Simulation summary

PBEsol run on Co2NiSi6(100) slab (I4/mmm), 3.8 Å film (remark: doubtful: it includes the strain energy of another functional's geometry) finished: γ_surf = 1.84 J/m^2
PBE run on Ga3AsSb2 (P3m1), neutral missing gallium atom (VGa) (next to 4 Sb), 24-atom cell finished: mean radial shift ⟨Δr⟩ of the defect's first neighbours (negative if inward) = -0.334 Å, maximum change in position of a host atom = 0.354 Å
PBE run on BaFe2PAs (I4mm), (100) surface, 7.8 Å film (remark: doubtful) finished: average nearest-neighbour interatomic distance = 2.430 Å, slab thickness between the outermost nuclei = 6.145 Å, closest atom–atom distance = 2.134 Å
PBEsol run on HfWN2(11-20) slab (P-6m2), 5.5 Å film finished: γ_surf = 1.07 J/m^2
r2SCAN+rVV10 run on AgBP2S6 (C2), 2D sheet, 1 layer finished: IP = 5.91 eV
r²SCAN run on HfZrVTe6 (Cm) finished: net spin moment = 0.20 μB per atom
HSE06@PBE run on alpha-platinum dioxide (P-3m1), 2D sheet, 1 layer finished: computed min. direct gap = 3.762 eV
rev-vdW-DF2 run on boron trioxide (R-3c), 2D sheet, 3 layers finished: energy of cleavage = 0.28 J/m^2
PBE run on KFe2As2 (I4/mmm) finished: average volume per atom = 19.9 A^3/atom
HSE06 run on PbCdTe2 (R3m), zinc replacing cadmium (ZnCd), 1 in 7 (remark: doubtful: the k-points may have missed a band edge, or a crossing of bands) finished: computed width of the largest electronic gap close to EF = 1.149 eV, computed highest occupied to lowest unoccupied eigenvalue gap = 1.149 eV
rev-vdW-DF2 run on In2AsBi (P4mm), 2D sheet, 3 layers finished: density of electronic states g(E) within roughly 0.2 eV on either side of the Fermi level = 0.312 states/eV per atom
SevenNet-0 (machine-learned potential) run on BaSrRuSnO6 (I-4) (remark: doubtful: the cell and its end members may not have kept one structure) finished: enthalpy of mixing ΔH_mix from the I4/m end members Sr2RuSnO6 and Ba2RuSnO6 = 9.776 meV per atom
PET-OMat-S (machine-learned potential) run on Co3Al4(010) slab (Cm), 6.8 Å film finished: γ_surf = 2.02 J/m^2
LDA run on CdZn2S3(100) slab (I-4m2), 3.9 Å film finished: EA = 3.31 eV
LAK run on La2Ni4SiGe3 (Amm2) (remark: doubtful: it includes the strain energy of another functional's geometry) finished: enthalpy of mixing ΔH_mix from the I4/mmm end members LaNi2Ge2 and LaNi2Si2 = -1.913 meV per atom
PBEsol run on InAlO3 (R3c) finished: density = 6.177 g/cm³, average nearest-neighbour interatomic distance = 1.934 Å, a = 5.147 Å, length of lattice vector c = 13.34 Å, mean interatomic distance between aluminum and its 6 nearest neighbouring atoms = 1.939 Å
LDA run on C54 TiSi2 (Fddd), (010) surface, 8.1 Å film finished: density of electronic states g(E) within roughly 0.2 eV on either side of the Fermi level = 0.539 states/eV per atom
LDA run on alpha-lithium gallate(11-20) slab, 4.3 Å film finished: EA = 3.70 eV
PBEsol run on tungsten mononitride (P6_3mc), antimony replacing tungsten (SbW), 1 in 18 finished: density of electronic states g(E) within roughly 0.4 eV on either side of the Fermi level = 0.528 states/eV per atom
PET-MAD-S 1.6 (machine-learned potential) run on cadmium telluride finished: speed of sound (longitudinal, polycrystalline) = 2.926 km s⁻¹, shear sound speed (polycrystalline) = 1.247 km s⁻¹, Debye temperature ΘD from the average sound velocity = 128.1 K [experiment: longitudinal speed of sound 3.08 km/s, transverse speed of sound 1.7 km/s (zincblende, 300 K), Debye temperature 163 K (zinc blende, from elastic constants)]
rev-vdW-DF2 run on germanium monoxide (P4/nmm), 2D sheet, 2 layers finished: CBM effective mass = 0.38 m_e
PBE run on ordered Hf0.5Zr0.5C(010) slab (Pmmn), 7.0 Å film (remark: doubtful: it includes the strain energy of another functional's geometry) finished: γ_surf = 1.69 J/m^2
MACE-MPA-0 (machine-learned potential) run on FeCo2Ni4 (R-3m) finished: bulk modulus B = 197 GPa
r²SCAN run on Sr2Pd2In (C2/c) finished: a = 10.46 Å, lattice parameter b = 6.049 Å, length of lattice vector c = 8.355 Å, conventional unit cell angle β = 103.7 ° [experiment: a = 10.487, b = 6.035, c = 8.306 Å (Crystal structure determination, on the paper's own axes)]